{"formula": "TlCaI3", "sg": "No. 62", "xc": "r2SCAN+rVV10", "heat of formation [eV per atom]": -1.40}
{"formula": "BaDy2CoO5", "sg": "Immm", "xc": "DFT (PBE)", "theoretical density [g/cm^3]": 7.98, "energy above the lowest-energy combination of other phases [meV/atom]": 66, "D(EF) [per eV per atom]": 0.22}
{"formula": "TaNbC2", "sg": "R-3m", "xc": "DFT (PBE)", "compression modulus [GPa]": 313}
{"formula": "P2O5", "sg": "Cm", "xc": "r2SCAN+rVV10", "calculated band gap [eV]": 5.40, "measured": "P2O5 (amorphous): optical gap 8.6 eV (UV absorption edge)"}
{"formula": "LuIr2Al", "sg": "Fm-3m", "xc": "DFT (r2SCAN)", "theoretical density [g/cm^3]": 15.23, "cohesive energy Ec [eV per atom]": 6.46, "D(EF) [per eV per atom]": 0.06}
{"formula": "Pa3Ge7Si2", "sg": "No. 123", "xc": "DFT (r2SCAN)", "volume per atom [Å³ per atom]": 18.8}
{"formula": "ZrFe4Al", "sg": "F-43m", "xc": "DFT (r2SCAN)", "heat of formation [eV per atom]": -0.19}
{"formula": "Mn2SiO4", "sg": "No. 74", "case": "double counting: following, kelvin: 600", "xc": "PBEsol+DMFT at 600 K, paramagnetic", "paramagnetic bandgap Eg calculated with DMFT [eV]": 4.2, "largest long-lived local moment along one axis in paramagnetic DMFT [μB]": 4.9, "maximum DMFT instantaneous local moment √⟨m_z²⟩ [μB]": 4.88}
{"formula": "base-centered orthorhombic (BCO) TiNi", "xc": "DFT (r2SCAN)", "net magnetic moment μ [μ_B/atom]": 0.00}
{"formula": "TlMnFeS3", "sg": "No. 20", "xc": "DFT (r2SCAN)", "volume per atom [Å³ per atom]": 23.5}
{"formula": "B2O3", "sg": "No. 42", "xc": "hybrid DFT (HSE06)", "theoretical density [g/cm^3]": 1.92, "measured": "B2O3 (amorphous, vitreous): density 1.844 g/cm³ (298 K)"}
{"formula": "UHfTa2C4", "sg": "R-3m", "xc": "DFT (PBE)", "net magnetic moment μ [μ_B/atom]": 0.00}
{"formula": "TaSi2", "sg": "I4/mmm", "xc": "DFT (r2SCAN)", "heat of formation [eV per atom]": -0.38, "measured": "TaSi2 (P6222): formation enthalpy -119.2 kJ/mol (298 K)"}
{"formula": "KLaTe2", "sg": "No. 194", "xc": "DFT (PBE)", "volume per atom [Å³ per atom]": 39.8, "measured": "KLaTe2 (R-3m): volume 38.36 Å³/atom (diffraction)"}
{"formula": "spinel MgCr2S4", "case": "transition: Curie", "xc": "r2SCAN fit to orders, Monte Carlo", "Curie temperature from energy mapping [K]": 100}
{"formula": "Ra2MgTeO6", "sg": "No. 186", "xc": "DFT (r2SCAN)", "theoretical density [g/cm^3]": 7.86, "energy above the lowest-energy combination of other phases [meV/atom]": 16, "cohesive energy Ec [eV per atom]": 4.81}